Simulation summary

Compound, Symmetry, System, Functional, Result, experiment
aluminum niobate (001), "P2/c, #13", t_film = 4.9 Å, HSE06, calculated minimum direct energy gap 4.181 eV, -
ordered In0.25Al0.75As0.5Sb0.5 (11-20), "R3m, #160", t_film = 6.4 Å, LDA, calculated minimum direct energy gap 0.325 eV, -
MgZn2WN4 (100), "I-42m, #121", t_film = 9.4 Å, HSE06, calculated minimum direct energy gap 1.290 eV, -
ordered Sn0.25Si0.25Ge0.5, "Imm2, #44", -, HSE06, calculated minimum direct energy gap 0.270 eV, -
cadmium diarsenide (100), "Pna21, #33", t_film = 10.3 Å, r2SCAN, calculated minimum direct energy gap 1.530 eV, -
PtS2Cl2, "C2/m, #12", "atomically thin sheet, 1 ML", HSE06+D3, calculated minimum direct energy gap 1.389 eV, -
GaMoO4F (100), "P4/nmm, #129", t_film = 16.9 Å, HSE06, calculated minimum direct energy gap 4.554 eV, -
GaAl4As3Sb2, I-4m2, -, HSE06, calculated minimum direct energy gap 1.532 eV, -
AgInHfS3 (110), "Cmcm, #63", t_film = 3.5 Å, HSE06, calculated minimum direct energy gap 0.803 eV, -
Ca2ZnNAs (100), "P21/m, #11", t_film = 19.0 Å, SOGGA, calculated minimum direct energy gap 0.489 eV, -
GaAl2N3 (100), "C2/m, #12", t_film = 18.5 Å, HSEsol, calculated minimum direct energy gap 3.189 eV, "GaAl2N3 (alloy, P63mc): band gap = 4.87 eV (film, optical transmittance and reflectance)"
BaSr2Sc2O6 (101), "I4/mmm, #139", t_film = 12.0 Å, HSE06, calculated minimum direct energy gap 3.982 eV, -
Ag2InBS4 (100), "I-4, #82", t_film = 5.5 Å, HISS, calculated minimum direct energy gap 2.547 eV, -
LaAl3O6, C2/c, -, MS1, calculated minimum direct energy gap 4.725 eV, -
ordered Ga0.75Al0.25P0.5Sb0.5 (11-20), "P3m1, #156", t_film = 4.1 Å, HSE06, calculated minimum direct energy gap 2.322 eV, -
ordered MoSe1.75S0.25, "R3m, #160", "atomically thin sheet, 2L", GW (G0W0 from r2SCAN), calculated minimum direct energy gap 2.025 eV, -
Li2CaI4 (110), "C2/m, #12", t_film = 4.3 Å, HSE12s, calculated minimum direct energy gap 4.799 eV, -
CaY2Se4 (110), "Imma, #74", t_film = 11.6 Å, HSEsol+SOC, calculated minimum direct energy gap 2.330 eV, -
Pb3CdS2Se2 (11-20), "R-3m, #166", t_film = 4.2 Å, PBEsol, calculated minimum direct energy gap 1.972 eV, -
LaInPo2 (010), "Amm2, #38", t_film = 8.9 Å, HISS+SOC, calculated minimum direct energy gap 0.951 eV, -
Fr2HgF2Cl2 (100), "I4/mmm, #139", t_film = 9.9 Å, HISS, calculated minimum direct energy gap 4.973 eV, -
BaLaNO, Pca21, "(100) surface, 7.4 Å film", optB88-vdW, calculated minimum direct energy gap 1.089 eV, -
NaTaN2 (110), "I-42d, #122", t_film = 11.3 Å, HSE06, calculated minimum direct energy gap 2.115 eV, -
lead(II) oxide, "P63mc, #186", -, HISS, calculated minimum direct energy gap 3.182 eV; hole eff. mass (directional harmonic avg.) 1.101 m_0, "PbO (P4/nmm): smallest direct gap = 2.84 eV (300 K, optical absorption)"